Calculated properties

Cs2AgYBr6 (space group P4/mmm)
functional: GGA-PBE
remark: doubtful: it includes the strain energy of another functional's geometry
formation energy: -1.64 eV per atom

Pt2GeSi (space group Pm)
functional: GGA-PBE
formation energy: -0.49 eV per atom

GaB5N3P3 (space group P-6m2)
functional: LDA
remark: doubtful: it includes the strain energy of another functional's geometry
formation energy: 0.04 eV per atom

Lu4AlNbO10 (space group Cc)
functional: MACE-MPA-0 (machine-learned potential)
formation energy: -3.45 eV per atom

bismuth orthoniobate (space group P-4m2)
functional: GGA-PBEsol
formation energy: -1.95 eV per atom

PtTaSe2Te2 (space group P2/m)
functional: PET-OMat-S (machine-learned potential)
remark: doubtful: it includes the strain energy of another functional's geometry
formation energy: -0.38 eV per atom

HfSiO4 (space group P-4m2)
functional: r²SCAN
remark: doubtful: it includes the strain energy of another functional's geometry
formation energy: -2.89 eV per atom
experiment: HfSiO4 (hafnon (zircon structure), I41/amd): formation enthalpy -2050.6 kJ/mol (298 K, drop solution calorimetry)

LiBiO2 (space group P4mm)
functional: r²SCAN
remark: doubtful: it includes the strain energy of another functional's geometry
formation energy: -1.51 eV per atom

Cd3B2Sn3C2 (space group P-6m2)
functional: PET-MAD-S 1.6 (machine-learned potential)
formation energy: 0.92 eV per atom

Ga2InAs3 (space group P3m1)
functional: GGA-PBEsol
formation energy: -0.24 eV per atom

Cr2Fe2C (space group P4/mmm)
functional: r²SCAN
remark: doubtful: it includes the strain energy of another functional's geometry
formation energy: 0.50 eV per atom

InCN2 (space group P63/mmc)
functional: optB88-vdW
remark: doubtful: it includes the strain energy of another functional's geometry
formation energy: 0.11 eV per atom

Nb2TaN3 (space group P-3m1)
functional: GGA-PBE
remark: doubtful: it includes the strain energy of another functional's geometry
formation energy: -0.98 eV per atom

Al2In3NSb4 (space group R3m)
functional: BLYP
remark: doubtful: it includes the strain energy of another functional's geometry
formation energy: 0.07 eV per atom

rutile WO2 (space group P42/mnm)
functional: GGA-PBE
formation energy: -1.86 eV per atom
experiment: WO2 (P21/c): formation enthalpy -589.6 kJ/mol (298 K, Kubaschewski thermochemical tables)

NbTiO4 (space group Cmmm)
functional: GGA-PBEsol
remark: doubtful: it includes the strain energy of another functional's geometry
formation energy: -2.88 eV per atom

FeNiB2 (space group Amm2)
functional: PET-OMat-S (machine-learned potential)
formation energy: -0.30 eV per atom

rock-salt cadmium monosulfide (space group Fm-3m), relaxed from the rocksalt structure
functional: PBE+D3(BJ)
formation energy: -0.63 eV per atom
experiment: CdS (hexagonal, P63mc): formation enthalpy -161.9 kJ/mol

PtCoGeSi (space group Pm)
functional: GGA-PBE
formation energy: -0.47 eV per atom

ZnSn5O6 (space group P4mm)
functional: PBE+D3(BJ)
formation energy: -1.29 eV per atom

AlGaP2 (space group P3m1)
functional: r2SCAN+SOC
formation energy: -0.63 eV per atom

AlGaInAs3 (space group Cm)
functional: PET-OMAD-S+D3(BJ) (machine-learned potential)
formation energy: -0.24 eV per atom

HfWCSi (space group R3m)
functional: GGA-PBE
remark: doubtful: it includes the strain energy of another functional's geometry
formation energy: -0.36 eV per atom

WSnS4 (space group P-6m2)
functional: LDA
remark: doubtful: it includes the strain energy of another functional's geometry
formation energy: -0.49 eV per atom